Computed values

| formula | symmetry | functional | V/N [Å3/atom] | observed |
|---|---|---|---|---|
| rock salt zinc monoxide | - | DFT-LDA | 9.2 | ZnO (P63mc): volume 11.90 Å³/atom (298 K, diffraction) |
| TiIrO4 | Cmmm | MACE-MPA-0 (machine-learned potential) | 11.1 | - |